Within DFT (r2SCAN), scheelite WSrO4 (ε_biax = -1.2% in the (110) plane) is found to have a volume of 14.5 Å³/atom. Within DFT (PBEsol), FeMn3B3C (Pm, no. 6) (ε_biax = +2.4% in the (001) plane) is found to have a volume of 8.0 Å³/atom. Within PET-MAD-S 1.6 (machine-learned potential), BaAu3Ge (I4mm) is found to have a volume of 23.5 Å³/atom. Within hybrid DFT (HSE06), L12 SnPt3 (-2% [111] uniaxial strain) is found to have a volume of 16.1 Å³/atom. As measured, unstrained SnPt3 (Pm-3m) has a volume of 16.00 Å³/atom (diffraction). Mo2Ti4W2Ta (C2/m, no. 12) was studied in MACE-MPA-0 (machine-learned potential), where its volume equals 16.4 Å³/atom. Within DFT (PBEsol), MgZnSSe (Pm) (+1.6% biaxial strain in the (001) plane) is found to have a volume of 22.9 Å³/atom. Al3B3N3SbP2 (P31m) (+1.5% biaxial strain in the (0001) plane) was studied in PBEsol+D3(BJ), where its volume equals 12.3 Å³/atom. Within optPBE-vdW, PbAu6Ti (C2/m, no. 12) is found to have a volume of 20.0 Å³/atom. Li6PO5I (F-43m, no. 216) was studied in SevenNet-0 (machine-learned potential), where its volume equals 12.0 Å³/atom. half-Heusler HfPtPb (F-43m) was studied in DFT (LDA), where its volume equals 21.2 Å³/atom. Within r²SCAN+D3(BJ)-ATM+SOC, Al5N3As2 (C2) is found to have a volume of 14.2 Å³/atom. Within PET-MAD-S 1.6 (machine-learned potential), cotunnite HfO2 (Pnma, no. 62) is found to have a volume of 9.9 Å³/atom. As measured, HfO2 (P21/c) has a volume of 11.53 Å³/atom (diffraction).